| formula | symmetry | case | functional | remark | result | lab value |
|---|---|---|---|---|---|---|
| Mg4MnPd5 | P4/mmm | - | DFT-LDA | not the ground state; doubtful | electronic density of states near the Fermi level (within about 0.2 eV) 0.352 states/eV per atom | - |
| VO | R-3m | started as R-3m | N12 | - | formation energy per atom -1.68 eV atom⁻¹ | VO (Fm-3m): formation enthalpy -430.95 kJ/mol, or -2.2333 eV/atom (298 K) |
| Ba₄Mg₄AsP₃O₂ | #38 | (010)-plane biaxial strain: -1.5% | r2SCAN meta-GGA | - | energy relative to the unstrained structure 4.486 meV/atom; mean in-plane stress (negative in compression) -2.056 GPa | - |
| NbAs₂ | #12 | (100)-plane biaxial strain: -2% | SevenNet-l3i5+D3(BJ) (machine-learned potential) | - | V/N 17.4 Å^3/atom | unstrained NbAs2 (C2/m): volume 18.01 Å³/atom (295 K, diffraction) |
| Sr2In6Cd | P-3m1 | - | GGA-PBEsol | - | cell length a 6.526 Å; c 6.605 Å; density 6.656 g cm⁻³; mean NN distance 3.072 Å | - |
| Ag2HgSnS2Te2 | Fmm2 | - | r2SCAN meta-GGA | - | cell length a 8.507 Å; cell length b 8.902 Å; c 12.32 Å; density 6.084 g cm⁻³; mean NN distance 2.584 Å | - |
| SrIrPdO6 | P312 | - | GGA-PBEsol | - | formation energy per atom -1.20 eV atom⁻¹ | - |
| BeCuGaSe₃ | #8 | Cm-type order, 57% pairs of dissimilar atoms | r2SCAN meta-GGA | - | E_rel (reference: Cm ordering, 71% unlike pairs) 33.91 meV/atom | - |
| Cu2MoSe4 | I-42m | +1.2% shear strain between [100] and [001] | rev-vdW-DF2 | - | 50th-percentile optical transition energy 3.027 eV; energy relative to the unstrained structure 0.133 meV/atom; shear stress σs 0.141 GPa | - |
| Ba₂Sc₂O₅ | #123 | - | r2SCAN meta-GGA | - | effective mass of electrons 0.73 m0 | - |
| Ni₂ZrTi | #12 | pressurized to 7.5 GPa | MACE-MPA-0 (machine-learned potential) | - | V/N 14.6 Å^3/atom | - |
| LN-type ZnTiO₃ | - | - | PBEsol+DMFT | - | maximum dynamically screened moment of a d shell in the paramagnetic state 0.000 Bohr magnetons; instantaneous d-shell moment (maximum over sites) 1.169 Bohr magnetons | - |